Simulation summary

Formula	Symmetry	Case	Functional	Result	measured
AlNb₆Sb	No. 200	fixed Nb₆AlAs cell	DFT (PBE)	density of states N(E) averaged over approximately EF ± 0.2 eV 1.271 states/eV per atom	-
rutile-type IrO₂	-	uniaxially strained by +2% along [001]	DFT (PBE)	density of states N(E) averaged over approximately EF ± 0.2 eV 0.522 states/eV per atom; uniaxial stress (tension positive) 9.775 GPa	-
Mn3RhN	Pm-3m	at 6 GPa	PBE+rVV10L	density of states N(E) averaged over approximately EF ± 0.2 eV 1.326 states/eV per atom	-
CdI2-type Br₂Fe	-	[112̄0] axis strained by +1%, remaining dimensions unchanged	rev-vdW-DF2	density of states N(E) averaged over approximately EF ± 0.2 eV 0.965 states/eV per atom; average vF 1.198 10⁵ m/s; spin polarisation in the vicinity of the Fermi level -100 %; largest local magnetic moment (spin contribution) 3.454 μ_B; E_strain 0.453 meV per atom; uniaxial stress (tension positive) 0.637 GPa	unstrained Br2Fe (P-3m1): ordered moment = 3.9 μB (for Fe)